Calculated properties

CoFeIn in I4mm
functional: MACE-MPA-0 (machine-learned potential)
softest optical mode frequency at q = 0 (negative if unstable): 126.5 cm-1

Ba4AgAu2Bi in R3m, R3m order with 75% unlike pairs
functional: HSE06
remark: doubtful: it includes the strain energy of another functional's geometry
heat of formation: -0.7 eV per atom

F$_3$O$_3$TeTl$_3$ in R3
functional: r2SCAN
photon energy at which the absorption coefficient reaches 10 μm⁻¹: 3.366 eV
R(589 nm): 12.67 %
index of refraction at 589 nm: 2.106
imaginary refractive index (589 nm): 0.000
index of refraction at 193 nm: 2.021
imaginary refractive index (193 nm): 0.994

rhombohedral RbKCl2F12 in R-3, biaxial ε∥ = -1%, (11-20) plane
functional: PBEsol
computed band gap E$_g$: 3.3 eV

Ca$_2$CuNi$_2$ in Immm
functional: SevenNet-l3i5 (machine-learned potential)
softest optical mode frequency at q = 0 (negative if unstable): 102.7 cm-1

K2CdCl2Br2 in I4/mmm
functional: TASK
remark: doubtful
hole effective mass m$_h$* harmonically averaged over directions: 1.861 m_e

IrCo5Ni4 in P3m1
functional: r2SCAN
magnetic moment per atom: 1.3 Bohr magnetons per atom

indium niobate (InNbO$_4$) in P2/c, under uniaxial strain of -1.6% in the [100] direction
functional: r2SCAN
V/N: 12 Å³ per atom
measured: unstrained InNbO4 (P2/c): volume 11.96 Å³/atom (diffraction)

Na2PtS2 in Immm
functional: HSE06
distance from Pt to its farthest first-shell neighbor: 2.348 Å

MoNbTe$_4$, atomically thin sheet
functional: r2SCAN
density of states N(E) averaged over approximately E$_F$ ± 0.2 eV: 0.379 states/eV per atom

CuV$_2$ in P-3m1
functional: r2SCAN
V/N: 13 Å³ per atom

Cu$_2$GeSb$_2$Sr in P-3m1, biaxially strained by +1% in the (0001) plane
functional: HSE06
V/N: 23 Å³ per atom